Calculations on SiO2 in P6_322, no. 182 (-0.8% uniaxial strain along [11-20]) with HSE06 yield a V/N of 15.9 A^3/atom. In the lab, unstrained SiO2 (P3221) shows a volume of 12.57 Å³/atom (diffraction).
Calculations on Ta4MoRuC2N4 in Cm, no. 8 (+1% biaxial strain in the (001) plane) with optPBE-vdW yield a calculated energy gap of 0.00 eV.